PTaO4 (space group Cmcm), on the lattice of PVO4 / HSEsol / calculated energy band gap: 0.00 eV
AlGaGe2Li2 (space group R3m), [11-20]–[0001] shear strain: +5.4% / hybrid DFT (HSE06) / calculated energy band gap: 0.17 eV
FeB-type SiTi, -0.8% [010] uniaxial strain / DFT (r2SCAN) / calculated energy band gap: 0.00 eV [experiment: unstrained SiTi (Pnma): band gap 0 eV (metallic, no gap)]
Al5InN6 (space group P31m) / optB88-vdW / calculated energy band gap: 3.19 eV
InPb (space group C2/m) / DFT-PBEsol / calculated energy band gap: 0.00 eV [experiment: InPb (phase not stated): band gap 0 eV (a metal, no gap)]
Ta2Nb2WC5 (space group R-3m) / DFT (LDA) / calculated energy band gap: 0.00 eV
Bi2GaInO6 (space group P-6m2) / PBE0@PBE / calculated energy band gap: 3.03 eV
AlGa2N3 (space group P3m1), biaxial ε_∥ = +3%, (0001) plane / HSEsol / calculated energy band gap: 3.16 eV [experiment: AlGa2N3 (alloy, P63mc): band gap 4.09 eV (film, photoluminescence peak)]
MnTe (space group Cmcm) / rev-vdW-DF2 / calculated energy band gap: 0.00 eV [experiment: MnTe (B8, P63/mmc): optical gap 1.3 eV]
Co2CuAg (space group P3m1) / RPBE / calculated energy band gap: 0.00 eV
PtSn (space group P63/mmc), in the unit cell of AuSn / DFT-PBEsol / calculated energy band gap: 0.00 eV [experiment: unstrained PtSn (B8_1, P63/mmc): band gap 0 eV (a metal, no gap)]
layered perovskite O4Sr2Ti, pressure: 5 GPa / hybrid DFT (HSE06) / calculated energy band gap: 3.52 eV [experiment: O4Sr2Ti (I4/mmm) at ambient pressure: band gap 3.52 eV (powder, 295 K, diffuse reflectance)]